Computed values

crystal, symmetry, system, theory, remark, result, experiment
orthorhombic Gd₃Pb₇ intermetallic, Cmmm, -, HSEsol, -, theoretical band gap Eg 0.00 eV, -
Ti2Ru2CoCuAl2, P-4m2, -, DFT (r2SCAN), -, lowest ω_opt(Γ) (< 0 if imaginary) 148.4 cm⁻¹, -
rhombohedral titanium indium nitride Ti₂InN, R3m, (112̄0)-plane biaxial strain: -1.5%, DFT (r2SCAN), -, volume per atom 14.1 Å^3/atom, -
β-W, -, +2% strain applied along the [111] axis, GFN1-xTB (tight binding), -, volume per atom 17.7 Å^3/atom, unstrained W (Pm-3n): volume = 16.42 Å³/atom (diffraction)
triclinic C₃₁H₂₇NO, P1, (100)-plane biaxial strain: +1.2%, HSE06+D3(BJ), -, theoretical Eg (direct) 2.738 eV, -
cubic iron rhodium germanide FeRh₂Ge, Fm3̄m, -, SevenNet-0 (machine-learned potential), without LO-TO splitting, top zone-centre optical mode 209 cm⁻¹, -
orthorhombic potassium sulfide K₂S₃, Cmc2₁, +2.4% axial strain along [100] at fixed cross-section, GW (G₀W₀@r2SCAN), -, theoretical band gap Eg 3.24 eV, -
tetragonal titanium molybdenum germanide Ti₂MoGe₂, P4/mbm, -, rMS-RPBEl, -, volume per atom 15.6 Å^3/atom, -
rhombohedral zinc titanium chloride ZnTiCl₆, R3̄, -, hybrid DFT (HSE06), -, theoretical Eg (direct) 3.167 eV, -
trigonal In₂Au₂Sn intermetallic, P3m1, -, RPA@r2SCAN, -, ΔEf -0.02 eV atom⁻¹, -
triclinic C₈H₂₆Al₂N₄, P1̄, (001)-plane biaxial strain: +2%, HSE06+D3, -, unit-cell edge length a 6.196 Å; unit cell dimension b 6.969 Å; lattice parameter c 8.467 Å; ρ_calc 1.134 g/cm³; average nearest-neighbor distance 1.180 Å; d_min(C–first shell) 1.091 Å, -
Pb4SnS3Se2, I4/mmm, -, DFT (LDA), doubtful: the gap is so narrow that the bands may be crossed or inverted, theoretical Eg (direct) 0.065 eV, -
tetradymite-type Bi2Te2Se, R-3m, -1.5% uniaxial strain along [1-100], DD-r2SCANH, -, theoretical band gap Eg 0.70 eV, unstrained Bi2Te2Se (R-3m): band gap = 0.3 eV
tetragonal TiTa₇ intermetallic, P4/mmm, -, MACE-MPA-0 (machine-learned potential), -, volume per atom 18.1 Å^3/atom, -
hexagonal HfPo, P6₃/mmc, -, r2SCAN+SOC, "doubtful: the average over energy may be far from the value at the Fermi level itself, and can even change the other way", average DOS within approximately ±0.2 eV of the Fermi level 0.306 states/eV per atom, -
monoclinic strontium lead niobium oxide SrPbNb₄O₁₂, P2/m, -, SevenNet-l3i5 (machine-learned potential), -, ΔEf -2.51 eV atom⁻¹, -
orthorhombic magnesium zinc sulfide MgZnS₂, Pmc2₁, -, PBEsol+D3(BJ), -, directionally averaged hole effective mass (harmonic mean) 0.550 mₑ, -
monoclinic cesium lead hydride CsPbH, P2₁/m, -, DFT-PBEsol, -, bulk elastic modulus 11 GPa, -
orthorhombic barium scandium copper selenide BaScCuSe₃, Cmcm, -, hybrid DFT (HSE06), -, theoretical band gap Eg 1.49 eV, -
monoclinic Al₃As₃Ga₅N₅, Pm, -, DFT (r2SCAN), -, ΔEf -0.08 eV atom⁻¹, -
tetragonal Ca₄GeMg₄Si₃, I4mm, (001)-plane biaxial strain: +1%, hybrid DFT (HSE06), -, volume per atom 23.8 Å^3/atom, -
rhombohedral MoS₂Se₂V, R3m, (0001)-plane biaxial strain: -1.6%, r2SCAN+D3(BJ), -, average DOS within approximately ±0.2 eV of the Fermi level 0.135 states/eV per atom; spin polarisation near the Fermi level -61.12 %; largest on-site spin moment 0.983 μB; E_strained − E_unstrained 7.419 meV/atom; average of the two in-plane principal stresses (tension taken as positive) -3.940 GPa, -
monoclinic Ge₂Ni₃Si₂Zr, Pm, sheared by +5.4% between the [010] and [100] axes, DFT (r2SCAN), -, average DOS within approximately ±0.2 eV of the Fermi level 0.365 states/eV per atom; E_strained − E_unstrained 7.792 meV/atom; shear stress 3.210 GPa, -
rhombohedral BaLa₂Ir intermetallic, R3̄m, -, TM, -, average DOS within approximately ±0.2 eV of the Fermi level 0.950 states/eV per atom, -